{"compound": "HfGeN2", "space_group": "R3m, no. 160", "method": "DFT-r2SCAN", "theoretical minimum direct band gap [eV]": 1.703}
{"compound": "Mg2ZnO3", "space_group": "I4/mmm", "system": "+2.25% biaxial strain in the (001) plane", "method": "HSE06@PBE", "theoretical minimum direct band gap [eV]": 4.864}
{"compound": "zinc-blende ZnS", "space_group": "F-43m, no. 216", "system": "under uniaxial strain of +3% in the [001] direction", "method": "HSE06@PBE", "theoretical minimum direct band gap [eV]": 3.300, "lab value": "unstrained ZnS (β, F-43m): band gap = 3.66 eV"}
{"compound": "AlGa2N3", "space_group": "P3m1, no. 156", "method": "DFT-PBE", "theoretical minimum direct band gap [eV]": 2.053, "lab value": "AlGa2N3 (alloy, P63mc): band gap = 4.09 eV (film, photoluminescence peak)"}
{"compound": "Mg3NF3", "space_group": "Pm-3m, no. 221", "method": "HSE06@PBE", "theoretical minimum direct band gap [eV]": 5.247}
{"compound": "2H-InCuO2", "space_group": "P63/mmc, no. 194", "method": "DFT-HSE06", "theoretical minimum direct band gap [eV]": 2.721}
{"compound": "AlB2P2As", "space_group": "I-4m2, no. 119", "system": "under uniaxial strain of +1% in the [001] direction", "method": "GW (G₀W₀@PBE)", "theoretical minimum direct band gap [eV]": 1.481}
{"compound": "cuprite Cu2O", "system": "(001) in-plane biaxial strain of +0.5%", "method": "RPBE", "theoretical minimum direct band gap [eV]": 0.567, "lab value": "unstrained Cu2O (cubic, Pn-3m): band gap = 2.17 eV (298 K)"}
{"compound": "ZrSiC2", "space_group": "R3m, no. 160", "method": "PBE0", "theoretical minimum direct band gap [eV]": 2.431}
{"compound": "AlB2As3", "space_group": "I-4m2, no. 119", "method": "revPBE", "theoretical minimum direct band gap [eV]": 0.686}
{"compound": "CaMg2As2", "space_group": "P-3m1", "method": "PBEsol+D3(BJ)", "theoretical minimum direct band gap [eV]": 1.591}
{"compound": "SiC", "space_group": "P3m1, no. 156", "system": "+2% axial strain along [1-100] at fixed cross-section", "method": "DFT-HSE06", "theoretical minimum direct band gap [eV]": 3.232, "lab value": "unstrained SiC (3C, F-43m): smallest direct gap = 6.0 eV (298 K)"}
{"compound": "ordered In0.5Ga0.5N", "space_group": "P3m1, no. 156", "method": "TPSS", "theoretical minimum direct band gap [eV]": 0.280, "lab value": "In0.5Ga0.5N (alloy, wurtzite, P63mc): band gap = 1.75 eV (film, 295 K, optical absorption)"}
{"compound": "ordered In0.75Ga0.25P", "space_group": "P-4m2, no. 115", "method": "HSEsol", "theoretical minimum direct band gap [eV]": 1.540, "lab value": "In0.75Ga0.25P (P63mc): band gap = 1.6 eV (nanostructure, 10 K, photoluminescence assigned to band-to-band emission)"}
{"compound": "Rb2PtGe2", "space_group": "P-3m1", "method": "MS2", "remark": "doubtful: the gap is so narrow that the bands may be crossed or inverted", "theoretical minimum direct band gap [eV]": 0.109}
{"compound": "ordered In0.25Al0.75As", "space_group": "P-43m, no. 215", "method": "GW (G₀W₀@PBE)", "theoretical minimum direct band gap [eV]": 2.077}
{"compound": "RbN3", "space_group": "P4/mmm, no. 123", "system": "under 12 GPa", "method": "SCAN", "theoretical minimum direct band gap [eV]": 4.202}
{"compound": "rock-salt BaS", "method": "DFT-PBEsol", "theoretical minimum direct band gap [eV]": 2.128, "lab value": "smallest direct gap = 3.94 eV (NaCl type, single crystal, 2 K, direct gap at X point)"}
{"compound": "smithsonite (ZnCO3)", "space_group": "R-3c", "method": "HSE06@PBE", "theoretical minimum direct band gap [eV]": 6.875}
{"compound": "AgPN2", "space_group": "I-42d, no. 122", "method": "DFT-r2SCAN", "theoretical minimum direct band gap [eV]": 3.128}
{"compound": "Zr2As2S", "space_group": "P-3m1, no. 164", "method": "DFT-PBE", "theoretical minimum direct band gap [eV]": 0.637}
{"compound": "ordered GeS0.5Te0.5", "space_group": "R3m, no. 160", "system": "biaxially strained by +1% in the (0001) plane, cell otherwise fixed", "method": "DFT (LDA)", "theoretical minimum direct band gap [eV]": 0.628}
{"compound": "Bi2LaO4Cl", "space_group": "P4/mmm, no. 123", "system": "lattice fixed to that of YBi2O4Cl", "method": "DFT-PBEsol", "theoretical minimum direct band gap [eV]": 1.560, "lab value": "unstrained Bi2LaO4Cl (P21/c): band gap = 2.79 eV (powder, optical absorption edge)"}
{"compound": "rutile ZnF2", "system": "(001) in-plane biaxial strain of +3%", "method": "GW (G₀W₀@PBE)", "theoretical minimum direct band gap [eV]": 7.200, "lab value": "unstrained ZnF2 (P42/mnm): band gap = 7.0 eV"}